Calculated properties

Calculations on SrPdSb (#187) (+3% axial strain along [1-100] at fixed cross-section) with GGA-PBEsol (remark: without LO-TO splitting) yield a top optical phonon of 180 cm-1.
With GGA-PBEsol, we obtain for TaNb2Co6Cu3 (Immm) a longitudinal speed of sound in a polycrystal of 5.480 km/s, a transverse speed of sound in a polycrystal of 2.372 km/s and an elastic Debye temperature of 348.2 K.
Calculations on BaZnGa3 (I4mm) with PET-OMat-S (machine-learned potential) yield a lowest optical phonon at the zone centre (negative if imaginary) of 59.50 cm⁻¹.
Calculations on ordered In0.75Ga0.25Sb0.25As0.75 (#38) with HSE yield an energy of formation of -0.33 eV/atom.
With GGA-PBEsol, we obtain for Sr2HfO4 (#55) (+1.5% (001) biaxial strain) (remark: without LO-TO splitting) a top optical phonon of 615 cm-1.
Calculations on GaAl2N2P (#156) (-1.5% uniaxial strain parallel to [11-20]) with GGA-PBEsol yield a volume of 13.5 Å³/atom.
With PET-MAD-S 1.6 (machine-learned potential), we obtain for ZrAl3-type Pd3In (I4/mmm) (+1% biaxial strain in the (100) plane) (remark: without LO-TO splitting) a top optical phonon of 192 cm-1.
Calculations on NiAs-type IrSn (P63/mmc) (at 1.5 GPa) with PET-OMat-S (machine-learned potential) (remark: without LO-TO splitting) yield a top optical phonon of 173 cm-1.
Calculations on Ba2CrO4 (#139) with SevenNet-l3i5 (machine-learned potential) yield a volume of 15.7 Å³/atom. Measurements on Ba2CrO4 (Pna21) find a volume of 16.76 Å³/atom (diffraction).
With r2SCAN+D3(BJ), we obtain for ordered HfTe1.5Se0.5 (#8) a volume of 29.6 Å³/atom.
Calculations on ScBiO3 (Cc) (+3% biaxial strain in the (100) plane) with GGA-PBEsol (remark: without LO-TO splitting) yield a top optical phonon of 627 cm-1.
With SevenNet-l3i5 (machine-learned potential), we obtain for V2Si (#140) (using the Mo2Si cell parameters) a lowest optical phonon at the zone centre (negative if imaginary) of 70.67 cm⁻¹.
With GGA-PBEsol, we obtain for FrInO2 (#122) (-2% uniaxial strain parallel to [100]) a lowest optical phonon at the zone centre (negative if imaginary) of 56.68 cm⁻¹, a mean electronic relative permittivity of 4.200 and a long-wavelength refractive index (mean over directions) of 2.049.
With r²SCAN, we obtain for Ba3Sr4O7 (#71) (-3.6% uniaxial strain parallel to [001]) a static permittivity of 64.7.
Calculations on hcp Ar (#194) (at 4 GPa) with PBEsol+D3(BJ) yield a volume of 24.8 Å³/atom.
With r²SCAN, we obtain for Ba2In2O5 (#121) a lowest optical phonon at the zone centre (negative if imaginary) of 96.05 cm⁻¹, a mean electronic relative permittivity of 4.140, a long-wavelength refractive index (mean over directions) of 2.035 and a birefringence (extraordinary less ordinary index) of -0.032.
Calculations on Zn2SnSeS3 (#8) with GW (G0W0 from PBEsol) yield a calculated band gap of 2.61 eV.
With r²SCAN, we obtain for CuInTe2 (#122) a volume of 30.3 Å³/atom. In the lab, CuInTe2 (I-42d) shows a volume of 29.33 Å³/atom (diffraction).
With HSE, we obtain for Cd7Sn3 (C2/m) a density of states within about 0.2 eV of the Fermi level of 0.328 states/eV per atom.
With r²SCAN, we obtain for VPt (#123) (+2% (001) biaxial strain) (remark: without LO-TO splitting) a top optical phonon of 223 cm-1.
Calculations on Ta2WCN2 (#38) with OFR2 (remark: doubtful: it includes the strain energy of another functional's geometry) yield an energy of formation of -0.98 eV/atom.
Calculations on wurtzite ZnSe ((11-20) in-plane biaxial strain of +2%, no out-of-plane cell relaxation) with evGW0@r2SCAN yield a calculated band gap of 2.55 eV. Experiment gives unstrained ZnSe (wurtzite, P63mc) a band gap of 2.83 eV.
With PET-MAD-S 1.6+D3(BJ) (machine-learned potential), we obtain for InGaAlN3 (P3m1) (at 2.5 GPa) a volume of 12.1 Å³/atom.
With GGA-PBEsol, we obtain for In6P2AsSb3 (#156) an elastic constant C44 of 19.10 GPa, a Poisson's ratio (Hill average) of 0.297, a Vickers hardness (empirical estimate) of 3.551 GPa, a longitudinal speed of sound in a polycrystal of 3.872 km/s, a transverse speed of sound in a polycrystal of 2.080 km/s and an elastic Debye temperature of 221.8 K.